Computed values

DFT-PBE predicts that TiWNi4 (C2/m) (+2% biaxial strain in the (010) plane) has a lattice parameter a of 8.733 Å, a length of lattice vector b of 2.689 Å, a c-axis length of 7.059 Å, a D_calc of 10.21 g/cc, a mean nearest-neighbor separation of 2.576 Å and a distance from tungsten to the closest atom in its first coordination shell of 2.597 Å. SevenNet-0+D3(BJ) (machine-learned potential) gives Mg₂CdZn₂O₅ (R3m, no. 160) (remark: without LO-TO splitting) a highest-frequency Γ mode without LO–TO splitting of 614 cm⁻¹. DFT-PBEsol predicts that CdZrO₂Se (P4/mmm, no. 123) has a volume per atom of 18.0 A^3/atom. RPBE predicts that anatase HfO2 (I41/amd) (remark: doubtful: it includes the strain energy of another functional's geometry) has a ΔEf of -3.30 eV/atom. Measurements on HfO2 (monoclinic, P21/c) find a formation enthalpy of -1113 kJ/mol (298 K). PET-OMAD-S (machine-learned potential) predicts that GeSb₂SeTe₃ (Imm2, no. 44) has a volume per atom of 29.9 A^3/atom. DFT-r2SCAN predicts that Li₂S₃ (lithium trisulfide) (Cmc2₁, no. 36) has an electron effective mass of 0.63 m₀. DFT-r2SCAN gives NiCl₂ (nickel(II) chloride) (Fm3̄m, no. 225) (remark: doubtful: it includes the strain energy of another functional's geometry) a ΔE relative to R3̄m of 765.3 meV/atom. DFT-PBEsol predicts that Cu₂SnWO₆ (R3̄, no. 148) (remark: doubtful) has a hole conductivity effective mass (directional harmonic mean) of 4.984 m₀. DFT-PBEsol predicts that Sc5In2N7 (C2/m) (+1.6% biaxial strain in the (010) plane) has a maximum first-shell bond length around scandium of 2.306 Å and an εzz (z normal to the (010) plane) of -0.776 %. MS2 gives In₂CuSn (Fm3̄m, no. 225) (remark: doubtful) an average DOS within approximately ±0.2 eV of the Fermi level of 0.539 states/eV per atom and an average Fermi velocity of 8.268 10⁵ m/s. DFT-PBE predicts that rhombohedral LN (R3c, no. 161) has a compression modulus of 105 GPa. In the lab, it shows a bulk modulus of 115.4 GPa (single crystal, 298 K, constant E, Reuss value from measured single-crystal elastic constants). DFT-PBE predicts that inverse perovskite Sc₃InN has a lattice parameter a of 4.474 Å, a D_calc of 4.890 g/cc and a mean nearest-neighbor separation of 2.422 Å. Measurements on it find a = 4.45 Å (powder). DFT-PBE gives SiGe (Amm2) (+2.4% biaxial strain in the (100) plane) a lowest optical phonon frequency at Γ (imaginary shown as negative) of 79.75 cm⁻¹. WC gives Mn₃Fe₂Ni₅ (P4/mmm, no. 123) an average DOS within approximately ±0.2 eV of the Fermi level of 0.952 states/eV per atom, a spin polarisation in the vicinity of the Fermi level of -63.97 % and a highest spin magnetic moment among all atomic sites of 3.521 μB. DFT-r2SCAN gives ScAl₃O₆ (R3̄, no. 148) a ΔEf of -3.32 eV/atom. PET-OMat-S (machine-learned potential) gives Ta₂Nb₃N₅ (P6̄m2, no. 187) (-0.75% biaxial strain in the (0001) plane) (remark: without LO-TO splitting) a highest-frequency Γ mode without LO–TO splitting of 655 cm⁻¹. GFN1-xTB (tight binding) gives Al4As3Sb (Pmm2) a volume per atom of 22.5 A^3/atom. DFT-PBEsol gives KYCuO₃ (Imm2, no. 44) (on the lattice of KScCuO3) an average DOS within approximately ±0.2 eV of the Fermi level of 0.138 states/eV per atom. SevenNet-l3i5 (machine-learned potential) predicts that InLiO (P4/mmm, no. 123) (remark: without LO-TO splitting) has a highest-frequency Γ mode without LO–TO splitting of 395 cm⁻¹. PET-OMAD-S (machine-learned potential) gives Ruddlesden-Popper Sr₃Mo₂O₇ (I4/mmm, no. 139) (+1% biaxial strain in the (001) plane) a ΔE vs. the undeformed cell of 2.313 meV/atom and a ⟨σ∥⟩ (tension positive) of 2.798 GPa. DFT (LDA) predicts that InAl2As2Sb (Imm2) has a calculated direct band gap of 0.672 eV. DFT-PBEsol predicts that InAlSb₂ (Cm, no. 8) (+2% uniaxial strain along [001]) has a lattice parameter a of 16.52 Å, a length of lattice vector b of 4.455 Å, a c-axis length of 10.88 Å, a D_calc of 4.990 g/cc, a mean nearest-neighbor separation of 2.713 Å and a distance from antimony to the closest atom in its first coordination shell of 2.650 Å. rev-vdW-DF2 gives MnFeBr₆ (R3, no. 146) a volume per atom of 26.4 A^3/atom. PET-MAD-S 1.6 (machine-learned potential) gives ZrC (zirconium monocarbide) (F4̄3m, no. 216) (on the lattice of SnC) a compression modulus of 160 GPa. In experiments on unstrained ZrC (Fm-3m), the bulk modulus is 206 GPa (298 K).